| compound | space group | case | functional | remark | highest Γ-point phonon frequency [cm⁻¹] | expt. |
|---|---|---|---|---|---|---|
| rhombohedral CdZnSSe | R3m, rhombohedral | - | Stillinger-Weber (force field) | without LO-TO splitting | 442 | - |
| Ag3As | Pmmn | - | HSE12 | without LO-TO splitting | 146 | - |
| WZ indium phosphide | - | uniaxial strain ε = -0.8% along [11-20] | MACE-MPA-0 (machine-learned potential) | without LO-TO splitting | 319 | InP (F-43m): highest zone-centre phonon 304 cm⁻¹ (at room temperature, by Raman scattering, on a single crystal) |
| MgZn3S4 | P-43m | - | r²SCAN+D4 | without LO-TO splitting | 371 | - |
| LuScAu2O6 | P2/m | +3% biaxial strain in the (100) plane | PET-MAD-S 1.6 (machine-learned potential) | without LO-TO splitting | 732 | - |
| orthorhombic Co3Cd2B2 | Cmmm, orthorhombic | - | GGA-PBEsol | without LO-TO splitting | 834 | - |
| hexagonal CsPbCO3F | P-6m2, hexagonal | biaxially strained by +1% in the (0001) plane | HSE06 | without LO-TO splitting | 1461 | unstrained CsPbCO3F (P-6m2): highest zone-centre phonon 1407 cm⁻¹ (vibrational spectroscopy) |
| tetragonal Hf4NiCu | P4/mmm, tetragonal | - | HSE06 | without LO-TO splitting | 171 | - |